| crystal | space group | system | experiment | method | remark | calculated lowest direct band-gap energy E_dir [eV] |
|---|---|---|---|---|---|---|
| cubic Zr2C | Fd-3m | (001) surface, 9.3 Å film | - | HSE06 | doubtful | 0.290 |
| GaAl2N3 | I-4m2 | (100) surface plane, 4.7 Å film | GaAl2N3 (alloy, P63mc): band gap = 4.87 eV (film, optical transmittance and reflectance) | r2SCAN | - | 2.103 |
| Ba3Si2As4 | C2/c | (001) surface plane, 9.7 Å film | - | HSE06 | - | 1.490 |
| Cs2RuO2Cl4 | I4/mmm | (100) surface plane, 14.5 Å film | - | HSE06 | - | 2.989 |
| La2SnSe5 | Pbam | (100) surface, 8.1 Å film | - | r2SCAN | - | 0.769 |
| LiSn3BiTe5 | R3m | (11-20) surface plane, 4.4 Å film | - | HSE06 | - | 1.601 |
| FeC6Sn2N6 | P-3 | - | - | LDA | - | 3.480 |
| lithium sulfide | P6_3/mmc | (11-20) surface plane, 5.8 Å film | - | LDA | - | 2.862 |
| 2H-tungsten disulfide | P6_3/mmc | - | smallest direct gap = 1.98 eV (300 K, A exciton transition energy, exciton binding not added) | GLLB-SC | - | 2.161 |
| GaAl2AsSb2 | Cm | (010) surface plane, 6.4 Å film | - | HSEsol | - | 0.990 |
| β-NaFeO2-type lithium thioindate | - | (100) surface plane, 6.9 Å film | bulk LiInS2 (Pna21): band gap = 3.56 eV (295 K, optical transmittance) | r2SCAN+D3(BJ)-ATM | - | 2.243 |
| RbHgSbSe3 | P2_1/c | (001) surface plane, 4.2 Å film | - | r2SCAN | - | 1.383 |